Calculated properties

Formula	Space group	experimental value	Theory	Remark	Result
pyrite-type MnS₂	-	-	vdW-DF3-opt2	-	net magnetic moment 0.33 μB/atom
Hf₂InC MAX phase	-	Debye temperature = 330 K (211 MAX phase, calorimetric)	rVV10	-	longitudinal speed of sound 4.75 km/s; transverse speed of sound 2.85 km/s; Debye temperature 358 K
Pb₂(VO)₃(SeO₃)₅	Pnma	-	r2SCAN+rVV10	-	formation energy -1.53 eV/atom
NaInTe2	I4/mcm	a = 8.33, c = 7.27 Å	r2SCAN0	-	lattice constant a 8.351 Å; lattice constant c 7.229 Å
LiH	Fm3̄m	longitudinal speed of sound = 10.15 km/s (polycrystal, 298 K, 7Li isotope, Voigt average of single-crystal constants, ultrasound), transverse speed of sound = 6.7 km/s (polycrystal, 298 K, 7Li isotope, shock waves), Debye temperature = 1083 K (300 K, from elastic constants, from ultrasonic elastic constants)	r2SCAN	-	longitudinal speed of sound 10.8 km/s; transverse speed of sound 7.35 km/s; Debye temperature 1186 K
Sr(OH)₂	Pnma	formation enthalpy = -959.4 kJ/mol (298 K)	optB88-vdW	-	formation energy -1.98 eV/atom
CsGeB₃O₇	Pna2₁	volume = 13.69 Å³/atom (293 K, diffraction)	r2SCANh	-	volume 13.7 Å³/atom
EuCdGeS₄	Ama2	-	PBEsol	in its own antiferromagnetic order	net magnetic moment 0.00 μB/atom
hexagonal CuSe	-	formation enthalpy = -39.6 kJ/mol (at 298 K, by calorimetry)	RPBE	-	formation energy -0.09 eV/atom
Ba₅In₄Te₄S₇	Imm2	band gap = 2.13 eV (optical absorption edge)	r2SCAN+D3	-	calculated least direct gap 1.69 eV
YNi2B2C	I4/mmm	C33 = 256.1 GPa (77 K, ultrasonic phase method), C44 = 64.4 GPa (300 K, ultrasound), C66 = 140 GPa (77 K, ultrasonic phase method)	r2SCAN	-	elastic constant C33 284 GPa; elastic constant C44 67.7 GPa; elastic constant C66 140 GPa
BaV2O5(SeO3)	Pnma	band gap = 2.13 eV (powder, UV-vis diffuse reflectance)	LDA	-	calculated least direct gap 1.95 eV
orthorhombic VIr	-	-	revTPSS	-	formation energy -0.52 eV/atom
monoclinic KYbW₂O₈	-	-	vdW-DF-cx	-	volume 12.9 Å³/atom
CdCl2-type FeCl₂	-	-	HSE06	-	calculated least direct gap 3.61 eV
GdNi	Cmcm	volume = 20.62 Å³/atom (diffraction)	LDA	-	volume 18.7 Å³/atom